First-principles data

SSiY₂ (I4₁/amd) by r²SCAN+rVV10 => formation energy -1.6 eV/atom
Ba7Hf(BO3)6 (R-3) by r2SCAN => formation energy -3.1 eV/atom
bromellite (BeO) by r2SCAN => formation energy -3.0 eV/atom; vs measured: formation enthalpy -609.6 kJ/mol, or -3.159 eV/atom (wurtzite, 298 K)
O₁₃Sr₅Ti₅ (P4/m) by r2SCAN => formation energy -3.2 eV/atom
P₁₂Ru₁₉Zr₅ (P-62m) by PBEsol => formation energy -0.9 eV/atom
EuGaPt (Pnma) by r2SCAN => formation energy -1.0 eV/atom
Ag₂BrI₃ (P2₁/m) by r²SCAN+rVV10 => formation energy -0.2 eV/atom
claudetite (As₂O₃) (P2₁/c) by r²SCAN+rVV10 => formation energy -1.3 eV/atom; vs measured: formation enthalpy -313 kcal/mol for As4O6 (monoclinic, 298 K)
LiMoN₂ (R3m) by r2SCAN => formation energy -0.6 eV/atom; vs measured: LiMoN2 (R3): formation enthalpy -390 kJ/mol (high-temperature calorimetry)
In₃ScSe₆ (R3) by r2SCAN => formation energy -1.0 eV/atom
LiNiO₉P₃ (R3) by r²SCAN+U => formation energy -2.3 eV/atom
δ-NTi by r2SCAN => formation energy -1.9 eV/atom; vs measured: formation enthalpy -338 kJ/mol (rock-salt (B1), 293 K)
kesterite Ag₂SnTe₄Zn by r²SCAN+rVV10 => formation energy -0.2 eV/atom
CaGd₂O₄ (Fd-3m) by r2SCAN => formation energy -3.5 eV/atom
hedenbergite (CaFeO₆Si₂) by HSE06 => formation energy -2.8 eV/atom; vs measured: formation enthalpy -2849.2 kJ/mol (hedenbergite, 298 K)
thortveitite-type Ge₂In₂O₇ (C2/m) by r2SCAN => formation energy -1.8 eV/atom
Sr2Ca2Sb2O (I4/mmm) by r2SCAN => formation energy -1.9 eV/atom
Ca₂LaO₆Sb (Pc), nonmagnetic calculation by r2SCAN => formation energy -2.9 eV/atom
CoRu₃ (P-6m2) by r2SCAN => formation energy 0.1 eV/atom
Nd3CoGe2 (Pnma) by r2SCAN => formation energy -0.7 eV/atom
Cl₄Gd₂S (C2/c) by r²SCAN+rVV10 => formation energy -2.6 eV/atom
YMn8Fe4 (Cm) by r2SCAN => formation energy 0.0 eV/atom
gamma-O₈Pb₃V₂ by r²SCAN+rVV10 => formation energy -2.1 eV/atom; vs measured: O8Pb3V2 (P21/c): formation enthalpy -2374 kJ/mol (298 K)
AlNiZr (P-62m) by r2SCAN => formation energy -0.7 eV/atom